Calculated properties

formula; symmetry; system; observed; theory; result
tetragonal Fe5Co2Pd; I-4m2; +1.5% biaxial strain in the (001) plane, other dimensions held; -; DFT-PBEsol; magnetization M 2.12 μB per atom
rhombohedral Rh4PtSi2; R-3m; -; -; MACE-MPA-0 (machine-learned potential); formation enthalpy -0.49 eV per atom
orthorhombic Ca2MgSe3; Immm; -; -; DFT-r2SCAN; formation enthalpy -2.00 eV per atom
CrIrTe; Cmcm; at 4 GPa; -; r2SCAN+D3(BJ); density of states N(E) averaged over approximately EF ± 0.2 eV 0.370 states/eV per atom
triclinic C14H14N4O4; P-1; at 4 GPa; C14H14N4O4 (P-1) at ambient pressure: volume 9.93 Å³/atom (298 K, diffraction); r2SCAN+D3(BJ); volume 7.8 A^3/atom
tetragonal ordered Sr0.8Ca0.2O; I4/m; -; -; DFT-PBEsol; volume 16.3 A^3/atom
ZnSiO3; Amm2; -; -; evGW@r2SCAN; theoretical band gap 6.67 eV
orthorhombic V5AlC2; Immm; -; -; DFT-HSE06; theoretical band gap 0.00 eV